| Compound | Space group | System | Theory | Remark | Result | measured |
|---|---|---|---|---|---|---|
| 3C-metallic silver | - | -1.5% equibiaxial strain in (001) | revPBE | doubtful: the k-mesh, or the interpolation on it, may be too coarse | volume 18.1 Å³ per atom | unstrained Ag (Fm-3m): volume 17.05 Å³/atom (293 K, diffraction) |
| cubic LiZnP (lithium zinc phosphide) | F-43m, #216 | external pressure of 6 GPa | HSE06 | - | calculated band gap 1.81 eV | LiZnP (F-43m) at ambient pressure: band gap 2.04 eV (direct) |
| zinc-blende indium monophosphide | - | -1% equibiaxial strain in (111) | LDA | - | volume 24.6 Å³ per atom | unstrained InP (F-43m): volume 25.03 Å³/atom (diffraction) |
| AlB2-type zirconium boride | - | - | PBE | - | volume 10.3 Å³ per atom | volume 10.18 Å³/atom (diffraction) |
| cubic YSe (yttrium monoselenide) | Fm-3m, #225 | fixed YS cell | PBEsol | - | density of states within about 0.2 eV of the Fermi level 0.416 states/eV per atom; mean Fermi velocity 9.733 10⁵ m/s | - |
| MgCN2 | R-3m | -1.2% biaxial strain in the (0001) plane | PBE | - | volume 11.1 Å³ per atom | - |
| c-boron nitride | - | external pressure of 10 GPa | GW (G0W0 from PBE) | - | calculated smallest direct gap 11.10 eV | BN (hexagonal (layered), P63/mmc): smallest direct gap 6.42 eV (film, 300 K, photocurrent excitation spectroscopy) |
| cubic HfZn3 | Fm-3m, #225 | - | r²SCAN | without LO-TO splitting | highest zone-center phonon frequency 188 cm⁻¹ | - |
| zinc-blende GaAs | F-43m | - | PBEsol | - | mean lattice thermal conductivity at 300 K 36.25 W/(m K); mean lattice thermal conductivity at 300 K with a single isotope of each element 36.99 W/(m K) | thermal conductivity 45 W/(m K) (300 K) |
| cubic OsSi (osmium monosilicide) | P213, #198 | fixed CoSi cell | PET-OMAD-S (machine-learned potential) | - | lowest optical phonon at the zone centre (negative if imaginary) 174.1 cm⁻¹ | - |
| MoGeSi | P4/nmm | - | WC | - | density of states within about 0.2 eV of the Fermi level 0.131 states/eV per atom | - |
| tetragonal AlCo2Ag | P4/mmm, #123 | - | PBEsol | - | density of states within about 0.2 eV of the Fermi level 1.187 states/eV per atom; mean Fermi velocity 1.863 10⁵ m/s; spin polarisation near the Fermi level -78.19 %; shear modulus (Hill average) 67.96 GPa; Young's modulus (Hill average) 180.3 GPa; elastic constant C11 237.8 GPa | - |